Calculated properties

Task: estimate the DFT-PBEsol result for Cd3Zn2S5 (Cm).
Answer: mean atomic volume 22.4 Å³/atom

Task: estimate the DFT-PBE result for PtNiSi (platinum nickel silicide) (F$\bar{4}$3m).
Answer: mean atomic volume 14.3 Å³/atom

Task: estimate the DFT-PBEsol result for HfWIr2O8 (No. 47).
Answer: mean atomic volume 11.3 Å³/atom

Q: What does DFT-PBE give for ScTaGe$_{4}$ (scandium tantalum germanide) (F222)?
A: The mean atomic volume is 17.2 Å³/atom.

Task: estimate the DFT-PBEsol result for rock-salt PbSe (Fm-3m).
Answer: mean atomic volume 28.3 Å³/atom
Experiment gives it a volume of 28.71 Å³/atom (diffraction).

Task: estimate the DFT-PBEsol result for Ga$_{3}$AsPN (P2$_{1}$).
Answer: mean atomic volume 17.3 Å³/atom

Q: What does DFT-r2SCAN give for GaAl$_{2}$As$_{3}$ (gallium aluminum arsenide) (Imm2)?
A: The mean atomic volume is 22.8 Å³/atom.

Q: What does PBE+D3(BJ) give for In4TeSeS2 (Cm)?
A: The mean atomic volume is 29.5 Å³/atom.

Task: estimate the DFT-PBEsol result for Zr2AlN (P63/mmc).
Answer: mean atomic volume 16.1 Å³/atom

Q: What does PET-MAD-S 1.6 (machine-learned potential) give for ZrVP (zirconium vanadium phosphide) (Pnma)?
A: The mean atomic volume is 15.4 Å³/atom.
In the lab, it shows a volume of 15.39 Å³/atom (diffraction).

Q: What does MACE-MPA-0 (machine-learned potential) give for SnSiO$_{4}$ (Pmn2$_{1}$)?
A: The mean atomic volume is 10.2 Å³/atom.

Q: What does SevenNet-0 (machine-learned potential) give for Nb$_{2}$Cr$_{2}$CN (P4mm)?
A: The mean atomic volume is 11.3 Å³/atom.

Task: estimate the MACE-MPA-0 (machine-learned potential) result for K$_{4}$ZnCd$_{3}$O$_{6}$ (potassium zinc cadmium oxide) (P1).
Answer: mean atomic volume 18.4 Å³/atom

Task: estimate the GFN1-xTB (tight binding) result for Ti$_{8}$CN$_{3}$ (C222).
Answer: mean atomic volume 12.4 Å³/atom

Q: What does PET-OMat-S (machine-learned potential) give for TaNbN$_{2}$ (tantalum niobium nitride) (P$\bar{6}$m2)?
A: The mean atomic volume is 11.0 Å³/atom.

Q: What does DFT-r2SCAN give for TaPO$_{5}$ (C2/c)?
A: The mean atomic volume is 12.7 Å³/atom.
Measurements on TaPO5 (P21/c) find a volume of 14.08 Å³/atom (diffraction).